RhPdGa2 (P4/mmm) / DFT (r2SCAN) / average volume per atom 14 Å^3/atom
YIr2Al3 (P6/mmm) / DFT (r2SCAN) / average volume per atom 17 Å^3/atom
cubic AlCrV6 (Pm-3, No. 200) / DFT (r2SCAN) / average volume per atom 13 Å^3/atom
CsKZn2Cl6 (C2/c) / r2SCAN+rVV10 / average volume per atom 31 Å^3/atom
β-CO3Rb2 (Pnma, No. 62) / DFT (r2SCAN) / average volume per atom 19 Å^3/atom; vs measured: volume = 19.13 Å³/atom (diffraction)
Pd3Cu3Zn2 (Pmmm) / DFT (r2SCAN) / average volume per atom 13 Å^3/atom
monoclinic AcNa2Se4Tb (P2/m, No. 10) / r2SCAN+rVV10 / average volume per atom 28 Å^3/atom
hexagonal BiC2GaHf4 (P-6m2, No. 187) / DFT (r2SCAN) / average volume per atom 17 Å^3/atom